First-principles data

1. hcp Cd: DFT-PBE volume 22.6 A^3/atom; vs experiment: volume 21.59 Å³/atom (diffraction)
2. ordered TiSi$_{0.5}$Ge$_{0.5}$ (Pmma), (100) plane strained biaxially by +4.5%: PW91 DOS within ~0.2 eV of E$_{F}$ 0.420 states/eV per atom, E$_{strain}$ 25.88 meV per atom, half-trace of the in-plane stress tensor (compression negative) 5.260 GPa
3. ScMgS$_{2}$I (I$\bar{4}$m2), (001) plane strained biaxially by -0.75%: DFT-r2SCAN cell parameter a 4.237 Å, lattice parameter c 14.86 Å, mass density 3.240 g/cc, nearest-neighbor distance averaged over all atoms 2.562 Å, shortest center-to-vertex distance in the S coordination polyhedron 2.449 Å, longest S–neighbour distance in the first coordination sphere 2.468 Å
4. BaAl2HfO6 (P4/mmm), at 7.5 GPa: revPBE calculated VBM–CBM gap 2.16 eV
5. ordered In$_{0.5}$Ga$_{0.5}$Se$_{0.5}$Te$_{0.5}$ (P3m1): PBE+D3(BJ) cell parameter a 4.047 Å, lattice parameter c 33.38 Å, mass density 5.487 g/cc, nearest-neighbor distance averaged over all atoms 2.636 Å, shortest center-to-vertex distance in the Ga coordination polyhedron 2.455 Å, longest Ga–neighbour distance in the first coordination sphere 2.677 Å
6. Fe$_{4}$O$_{3}$F$_{5}$ (Amm2), uniaxially strained by -2.25% along [010]: SevenNet-l3i5 (machine-learned potential) E$_{strain}$ 2.495 meV per atom, uniaxial stress σ (positive in tension) -3.004 GPa
7. potassium lead copper chloride K$_{2}$PbCuCl$_{6}$ (Fm$\bar{3}$m), at the lattice parameters of K$_{2}$PbCuBr$_{6}$: BLYP (remark: doubtful) DOS within ~0.2 eV of E$_{F}$ 0.354 states/eV per atom
8. ordered Ga$_{0.875}$Al$_{0.125}$P$_{0.375}$As$_{0.625}$ (Cm): PET-OMAD-S+D3(BJ) (machine-learned potential) E$_{f}$ -0.31 eV/atom
9. Co-Hf compound CoHf$_{2}$ (Fm$\bar{3}$m): DFT-PBEsol (remark: without LO-TO splitting) highest optical phonon frequency at Γ 211 cm⁻¹
10. strontium aluminum hafnium oxide SrAl$_{2}$HfO$_{6}$ (P4/mmm): DFT-PBEsol (remark: doubtful) orientationally averaged effective hole mass (harmonic average) 1.700 m_0
11. zirconium tin oxide ZrSnO$_{4}$ (C2): DFT-PBEsol (remark: doubtful) orientationally averaged effective hole mass (harmonic average) 3.355 m_0
12. ordered Ga$_{0.5}$Al$_{0.5}$P (P3m1): DFT (LDA) orientationally averaged effective hole mass (harmonic average) 0.306 m_0
13. CSi3 (P3m1): PET-MAD-S 1.6 (machine-learned potential) (remark: without LO-TO splitting) highest optical phonon frequency at Γ 775 cm⁻¹
14. ordered Ga$_{0.2}$Al$_{0.8}$P (R3m), (0001) plane strained biaxially by +1%: DFT-PBEsol calculated VBM–CBM gap 1.38 eV
15. CdCl2-type NiCl$_{2}$, (0001) plane strained biaxially by -4.5%: DFT (LDA) lowest ω$_{opt}$(Γ) (< 0 if imaginary) 191.4 cm⁻¹
16. titanium tantalum molybdenum selenide Ti$_{2}$TaMoSe$_{8}$ (Pmm2), (010) plane strained biaxially by -2.4%: rev-vdW-DF2 DOS within ~0.4 eV of E$_{F}$ 0.526 states/eV per atom, E$_{strain}$ 14.39 meV per atom, half-trace of the in-plane stress tensor (compression negative) -4.480 GPa